First-principles data

At the Stillinger-Weber (force field) level, Hg7Se6Te (space group R3m) shows an elastic constant C44 of 16.22 GPa, a Poisson's ratio (Hill average) of 0.342, a longitudinal speed of sound in a polycrystal of 2.969 km/s, a transverse speed of sound in a polycrystal of 1.456 km/s and an elastic Debye temperature of 158.6 K.
According to PET-OMat-S (machine-learned potential), 4H-zinc sulfide has a volume of 20 Å³/atom. In the lab, it shows a volume of 19.81 Å³/atom (4-layer polytype, diffraction).
According to DFT (PBEsol), HfZnCu2S4 (space group I-42m) (-0.8% biaxial strain in the (001) plane) (remark: doubtful) has a static dielectric constant of 11.
At the DFT (PBEsol) level, KBrCl2 (space group R-3m) (+1.5% shear strain between [1-100] and [0001]) (remark: without LO-TO splitting) shows a highest zone-center phonon frequency of 273 cm-1.
According to HSE06 hybrid DFT, In2K2SiGe3O12 (space group P1) has a formation energy of -1.9 eV/atom.
At the HSE06 hybrid DFT level, Sc2O2Se (space group P-3m1) shows a lowest optical phonon at the zone centre (negative if imaginary) of 148.7 cm⁻¹.
At the r2SCAN meta-GGA level, OsCaO4 (space group I41/a) (remark: without LO-TO splitting) shows a highest zone-center phonon frequency of 866 cm-1.
At the DFT-LDA level, ordered W0.4Mo0.6 (space group Fmmm) shows a density of states within about 0.4 eV of the Fermi level of 0.580 states/eV per atom.
According to r2SCAN+rVV10, ordered Zr0.5Ti0.5Te2 (space group P2/m) (remark: doubtful) has a density of states within about 0.2 eV of the Fermi level of 0.303 states/eV per atom.
According to HSE06 hybrid DFT, Al2RhPt (space group I-4m2) (remark: doubtful: it includes the strain energy of another functional's geometry) has a formation energy of -1.0 eV/atom.
At the r2SCAN meta-GGA level, Ag2RbH2F (space group I4/mmm) shows a mean electron effective mass of 0.54 m_e.
According to LDA+U, CoAgCuBr4 (space group I-4) (-1.5% uniaxial strain along [110]) has a net magnetic moment of 0.4 μB/atom.
According to r2SCAN+rVV10, GaNi8 (space group I4/mmm) has a density of states within about 0.2 eV of the Fermi level of 1.000 states/eV per atom, a spin polarisation near the Fermi level of -62.65 % and a largest spin moment on one atom of 0.606 μB.
At the r2SCAN meta-GGA level, In2Rh3Mg (space group P-3m1) shows a resistivity times mean free path, ρλ (along c) of 29.95 10⁻¹⁶ Ω m².
At the rev-vdW-DF2 level, Mg2Y2LuIn (space group P-3m1) (+1.5% biaxial strain in the (0001) plane, other dimensions held) shows a density of states within about 0.2 eV of the Fermi level of 0.845 states/eV per atom.
According to rVV10, Pt3TeS2Se3 (space group Cm) (-3% uniaxial strain along [010]) has a density of states within about 0.2 eV of the Fermi level of 0.186 states/eV per atom, an energy relative to the unstrained cell of 6.704 meV/atom and a uniaxial stress, positive in tension of -3.258 GPa.